{"formula": "orthorhombic La3ScO6", "sg": "Amm2", "case": "substitutional N on the O site (N_O) (next to 2 Sc), 1 of 18 replaced", "xc": "HSE06 hybrid DFT", "calculated maximum gap around the Fermi energy [eV]": 2.290, "calculated HOMO-LUMO gap [eV]": 2.290, "cell spin magnetic moment [Bohr magnetons]": 1, "maximum atom-resolved spin moment [Bohr magnetons]": 0.705}
{"formula": "Cu2GaAlO4", "sg": "Pmma", "case": "neutral Cu-on-Ga antisite, 32-atom cell", "experimental value": "undoped CuAl0.5Ga0.5O2 (alloy, R-3m): band gap = 2.84 eV (optical absorption)", "xc": "DFT (PBEsol)", "remark": "doubtful: the moment doesn't fit the electron count, so bands are partly filled on this k-mesh", "calculated maximum gap around the Fermi energy [eV]": 0.928, "calculated HOMO-LUMO gap [eV]": 0.000}
{"formula": "WMoS3Se", "case": "neutral vacancy on the S sublattice (V_S) (site 3 of 3) in a sheet, 36 atoms/cell", "xc": "HSE06 hybrid DFT", "calculated maximum gap around the Fermi energy [eV]": 1.675, "calculated HOMO-LUMO gap [eV]": 1.675}
{"formula": "Y6ScInN8", "sg": "P2/m", "xc": "revTPSS", "calculated maximum gap around the Fermi energy [eV]": 0.465, "calculated HOMO-LUMO gap [eV]": 0.465}
{"formula": "GaSe", "sg": "P-6m2", "case": "Au substituting for Se (site 2 of 2), 1 in 16", "experimental value": "undoped GaSe (P-6m2): band gap = 2.0 eV (300 K)", "xc": "DFT-LDA", "remark": "doubtful", "calculated maximum gap around the Fermi energy [eV]": 0.332}
{"formula": "tetragonal Cs2GeClBr5", "sg": "I4mm", "case": "substitutional Si on the Ge site (Si_Ge), 1 of 4 replaced", "xc": "HSE06 hybrid DFT", "remark": "doubtful", "calculated maximum gap around the Fermi energy [eV]": 2.147}
{"formula": "orthorhombic Ag3PS4", "sg": "Pmn21", "experimental value": "band gap = 2.43 eV (powder, diffuse reflectance)", "xc": "HSE06 hybrid DFT", "calculated maximum gap around the Fermi energy [eV]": 2.250, "calculated HOMO-LUMO gap [eV]": 2.250}
{"formula": "chalcopyrite CuGaTe2", "sg": "I-42d", "case": "substitutional In on the Cu site (In_Cu), 1 of 8 replaced", "experimental value": "undoped CuGaTe2 (chalcopyrite, I-42d): band gap = 1.18 eV", "xc": "HSE06 hybrid DFT", "calculated maximum gap around the Fermi energy [eV]": 0.796, "calculated HOMO-LUMO gap [eV]": 0.000}
{"formula": "orthorhombic RbHg2F5", "sg": "Immm", "xc": "revM11", "calculated maximum gap around the Fermi energy [eV]": 8.761, "calculated HOMO-LUMO gap [eV]": 8.761}
{"formula": "triclinic Sb2SnSe5", "sg": "P1", "xc": "HSE06+D3(BJ)", "calculated maximum gap around the Fermi energy [eV]": 2.095, "calculated HOMO-LUMO gap [eV]": 2.095}
{"formula": "MgSiO3 post-perovskite", "case": "substitutional Nb on the Mg site (Nb_Mg), 1 of 12 replaced", "experimental value": "undoped MgSiO3 (enstatite, Pbca): band gap = 8.8 eV (300 K, normal-incidence specular reflectance)", "xc": "DFT (PBEsol)", "calculated maximum gap around the Fermi energy [eV]": 3.884, "calculated HOMO-LUMO gap [eV]": 0.438}
{"formula": "monoclinic Cd2Hg3STe4", "sg": "Cm", "case": "neutral vacancy on the Te sublattice (V_Te) (site 4 of 4), 30 atoms/cell", "xc": "HSE06 hybrid DFT", "calculated maximum gap around the Fermi energy [eV]": 0.562, "calculated HOMO-LUMO gap [eV]": 0.562}
{"formula": "CsYSnCl6", "sg": "P312", "xc": "HSE06 hybrid DFT", "calculated maximum gap around the Fermi energy [eV]": 4.809, "calculated HOMO-LUMO gap [eV]": 4.809}
{"formula": "monoclinic ordered In0.625Ga0.375P", "sg": "Cm", "xc": "HSEsol", "calculated maximum gap around the Fermi energy [eV]": 1.571, "calculated HOMO-LUMO gap [eV]": 1.571}
{"formula": "trigonal ordered AlAs0.25Sb0.75", "sg": "P3m1", "xc": "B3LYP", "calculated maximum gap around the Fermi energy [eV]": 1.497, "calculated HOMO-LUMO gap [eV]": 1.497}
{"formula": "InAlN2", "sg": "Cm", "experimental value": "Al0.5In0.5N (alloy, wurtzite, P63mc): optical gap = 2.56 eV (film, sputtered on sapphire, degenerate n-type 10^20-10^21 cm-3, Burstein-Moss shifted)", "xc": "GW (G0W0 from r²SCAN)", "calculated maximum gap around the Fermi energy [eV]": 2.423, "calculated HOMO-LUMO gap [eV]": 2.423}
{"formula": "γ-Mg2SiO4", "case": "substitutional Ir on the Mg site (Ir_Mg), 1 of 8 replaced", "experimental value": "undoped Mg2SiO4 (forsterite, Pnma): band gap = 8.8 eV (298 K, approximate value)", "xc": "HSE06 hybrid DFT", "remark": "doubtful", "calculated maximum gap around the Fermi energy [eV]": 1.325}
{"formula": "rhombohedral Pb4SSe2Te", "sg": "R3m", "xc": "rMGGAC", "calculated maximum gap around the Fermi energy [eV]": 0.911, "calculated HOMO-LUMO gap [eV]": 0.911}
{"formula": "orthorhombic W2VReS8", "sg": "Pmm2", "case": "substitutional Br on the S site (Br_S) (site 4 of 4), 1 of 16 replaced", "xc": "r²SCAN+D3(BJ)", "calculated maximum gap around the Fermi energy [eV]": 0.470, "calculated HOMO-LUMO gap [eV]": 0.000}
{"formula": "LaNbO4", "sg": "I41/a", "case": "Hf substituting for Nb, 25% Hf", "experimental value": "undoped LaNbO4 (monoclinic fergusonite, C2/c): band gap = 4.35 eV (powder, UV-vis diffuse reflectance)", "xc": "HSE06 hybrid DFT", "remark": "doubtful: this method may have relaxed the cell to another structure than the given one", "calculated maximum gap around the Fermi energy [eV]": 3.543, "calculated HOMO-LUMO gap [eV]": 0.998, "cell spin magnetic moment [Bohr magnetons]": 1, "maximum atom-resolved spin moment [Bohr magnetons]": 0.465}
{"formula": "chalcopyrite ZnSnP2", "sg": "I-42d", "experimental value": "band gap = 1.6 eV (chalcopyrite, direct, approximate value)", "xc": "r2SCAN meta-GGA", "calculated maximum gap around the Fermi energy [eV]": 1.269, "calculated HOMO-LUMO gap [eV]": 1.269}
{"formula": "triclinic In2Al3PAs4", "sg": "P1", "xc": "r2SCAN meta-GGA", "calculated maximum gap around the Fermi energy [eV]": 1.541, "calculated HOMO-LUMO gap [eV]": 1.541}
{"formula": "Th2S3-type Ti2O3", "case": "substitutional Hf on the Ti site (Hf_Ti) (site 2 of 2), 4.17% Hf doping", "experimental value": "undoped Ti2O3 (R-3c): band gap = 0.1 eV", "xc": "HSE06 hybrid DFT", "calculated maximum gap around the Fermi energy [eV]": 0.789, "calculated HOMO-LUMO gap [eV]": 0.789}
{"formula": "Pb2Cd2S3Te", "sg": "Pm", "xc": "DFT (PBEsol)", "calculated maximum gap around the Fermi energy [eV]": 0.876, "calculated HOMO-LUMO gap [eV]": 0.876}